Calculated properties

PET-OMAD-S (machine-learned potential) run on Sn7STe6 (C2/m) finished: incompressibility = 45 GPa
HSE06 run on intermetallic SrMg2Ag2 (I4/mmm), on the lattice of SrMg2Zn2 finished: incompressibility = 44 GPa
HSE06 run on intermetallic La2Rh3Hg (R-3m) finished: incompressibility = 113 GPa
PET-OMAD-S (machine-learned potential) run on Zr4SiN5 (R-3m) finished: incompressibility = 245 GPa
GGA-PBEsol run on hexagonal TaB2 finished: incompressibility = 320 GPa; vs lab value: bulk modulus = 336.3 GPa (AlB2-type hexagonal, powder, equation of state from high-pressure X-ray diffraction)
PET-OMAD-S (machine-learned potential) run on Sn5SiGe6 (P3m1) finished: incompressibility = 52 GPa
PET-OMat-S (machine-learned potential) run on HfTi3WC5 (hafnium titanium tungsten carbide) (R3m) finished: incompressibility = 264 GPa
GGA-PBEsol run on Nb6MgPd3 (Amm2) finished: incompressibility = 170 GPa
PET-MAD-S 1.6 (machine-learned potential) run on Sc6Zn5Si (scandium zinc silicide) (Cmmm) finished: incompressibility = 78 GPa
rev-vdW-DF2 run on 1T-TaSe2 (P-3m1) finished: incompressibility = 43 GPa; vs lab value: TaSe2 (phase not stated): bulk modulus = 44 GPa
PET-MAD-S 1.6 (machine-learned potential) run on Ag2HgPbS2Te2 (C2) finished: incompressibility = 42 GPa
SevenNet-l3i5 (machine-learned potential) run on MgCoSn2O6 (R3) finished: incompressibility = 138 GPa
GGA-PBEsol run on ordered Hf0.5Zr0.25Ti0.25N (Pmmm) finished: incompressibility = 279 GPa
PET-OMat-S (machine-learned potential) run on CdTiCl6 (cadmium titanium chloride) (R-3) finished: incompressibility = 19 GPa
MACE-MPA-0 (machine-learned potential) run on WRu3FeSi5 (tungsten ruthenium iron silicide) (P4mm) finished: incompressibility = 287 GPa
GGA-PBEsol run on ordered Mo0.5W0.5C (P-6m2), on the lattice of NbMoC2 finished: incompressibility = 319 GPa; vs lab value: Mo0.5W0.5C (alloy, P-6m2): bulk modulus = 399.9 GPa (in situ high-pressure XRD)